Calculated properties

Experimentally, Sr2FeWO6 (P21/c) has an ordered moment of 3.86 μB (for Fe, 10 K, neutron powder diffraction). Within LAK, Sr2FeWO6 [Fm-3m] is found to have a density of states within about 0.2 eV of the Fermi level of 0.169 states/eV per atom, a spin polarisation near the Fermi level of -100 % and a largest spin moment on one atom of 3.910 μB.
intermetallic Pd$_{5}$Ag$_{3}$ [Cmmm] (-0.8% uniaxial strain along [010]) was studied in WC, where its density of states within about 0.2 eV of the Fermi level equals 0.853 states/eV per atom.